Q: What does DFT-PBE give for wurtzite ZnSe (space group P63mc)?
A: The shear modulus (VRH average) is 26.86 GPa, the Hill-averaged Young's modulus is 69.59 GPa, the second-order elastic constant C11 is 94.77 GPa, the second-order elastic constant C12 is 42.21 GPa and the second-order elastic constant C13 is 31.27 GPa.
In the lab, ZnSe (F-43m) shows a shear modulus of 29 GPa (polycrystal, 298 K) and a Young's modulus of 70.9 GPa.

Task: estimate the DFT-PBE result for ZrVN2 (space group P-6m2) (fixed ZrTiN2 cell) (remark: doubtful).
Answer: average electron speed at the Fermi level 2.769 10⁵ m/s

Task: estimate the PBE0@PBE result for Ge2Bi2S2Te3 (space group Cm).
Answer: calculated minimum direct band gap 1.728 eV

Task: estimate the PET-OMat-S+D3(BJ) (machine-learned potential) result for Ba2TiSnO6 (space group P4/mmm) (+1% biaxial strain in the (100) plane).
Answer: V/N 13.8 A^3/atom

Q: What does WC give for TiNbRu4Al2 (space group P4/mmm) (ε_biax = +1% in the (001) plane)?
A: The electronic density of states near the Fermi level (within about 0.2 eV) is 0.641 states/eV per atom.

Q: What does DFT-PBE give for Sc2AgGeN4 (space group P-6m2) (+0.75% shear strain between [0001] and [11-20]) (remark: doubtful)?
A: The electronic density of states near the Fermi level (within about 0.2 eV) is 0.218 states/eV per atom.

Q: What does DFT (r2SCAN) give for C15 ZrFe2 (space group Fd-3m)?
A: The magnetic moment is 1.13 μB per atom.
In the lab, ZrFe2 (Fd-3m) shows a saturation moment per atom of 1.04 μB (cubic Laves, polycrystal, 4.2 K, saturation magnetization).

Task: estimate the DFT-PBE result for h-TiAl2 (+1.5% strain applied along the [001] axis) (remark: without LO-TO splitting).
Answer: highest Γ-point phonon frequency 343 cm^-1

Q: What does DFT-PBE give for Fe2PtPdNi4 (space group Pmmm) (remark: doubtful: it includes the strain energy of another functional's geometry)?
A: The formation energy from the elements is -0.09 eV atom⁻¹.

Q: What does HSE06@PBE give for Ta2O5 (space group Cm)?
A: The calculated VBM–CBM gap is 4.90 eV.
Measurements on Ta2O5 (phase not stated) find a band gap of 4.0 eV (n-type).

Task: estimate the TASK result for TeI2 (space group P42/mnm).
Answer: calculated minimum direct band gap 1.375 eV

Task: estimate the DFT (LDA) result for ordered Ga0.25Al0.75P0.5As0.5 (space group Pm) (ε_biax = +2% in the (001) plane).
Answer: calculated VBM–CBM gap 1.18 eV

Q: What does PET-MAD-S 1.6+D3(BJ) (machine-learned potential) give for SnZn4S3Se2 (space group R3m)?
A: The V/N is 22.7 A^3/atom.

Task: estimate the CHGNet 0.3.0 (machine-learned potential) result for ordered Ta1.5Nb0.5O5 (space group Amm2) (+1.5% strain applied along the [100] axis).
Answer: energy difference ΔE with respect to the unstrained lattice 1.780 meV/atom and applied uniaxial stress (σ > 0 for tension) 2.360 GPa

Task: estimate the DFT-PBE result for WMoRuB2 (space group Cmmm) (remark: doubtful: it includes the strain energy of another functional's geometry).
Answer: formation energy from the elements -0.27 eV atom⁻¹

Task: estimate the DFT-PBEsol result for rock-salt ZrN (space group Fm-3m).
Answer: V/N 11.8 A^3/atom
Experimentally, it has a volume of 11.99 Å³/atom (diffraction).